First-principles data

formula  symmetry  system  theory  remark  magnetic moment per atom [Bohr magnetons per atom]  lab value
D019 Fe3Ga  -  +1.6% [0001] uniaxial strain  r2SCAN meta-GGA  -  1.8  -
GdSeF  P4/nmm, no. 129  same cell size and shape as GdSF  r²SCAN+SOC  -  2.3  -
NaRuF6  R-3, no. 148  -  MS1  -  0.4  -
La2NiO2  I4/mmm, no. 139  -  HSE06 hybrid DFT  -  0.2  -
AgMn2GaTe4  I-42m  -  mBJ  -  0.0  -
Fe3Ge  Fm-3m  -1.2% uniaxial strain along [111]  BEEF-vdW  -  1.5  unstrained Fe3Ge (Fm-3m): saturation moment per atom 1.323 μB (saturation magnetisation)
Fe2CoPtNi2  P4mm, no. 99  under biaxial strain of -1.6% in the (110) plane  HISS  doubtful: it relaxed to a cell whose proportions differ from the given one's by over 8%  1.8  -
Fe5NiGa2  I4/mmm, no. 139  under biaxial strain of -1% in the (100) plane  optB86b-vdW  -  1.5  -
EuSb2O4I  P4/mmm, no. 123  -  r2SCAN meta-GGA  -  0.8  -
CuSiSO2  Pmc21, no. 26  -  r²SCAN+rVV10  doubtful: the k-mesh, or the interpolation on it, may be too coarse  0.1  -
Fe4Ga3  I4/mmm, no. 139  same cell size and shape as Fe4Al3  r2SCAN meta-GGA  -  1.4  -
Sr2Mn2OSe2F2  I4/mmm, no. 139  external pressure of 12 GPa  r2SCAN meta-GGA  -  1.1  -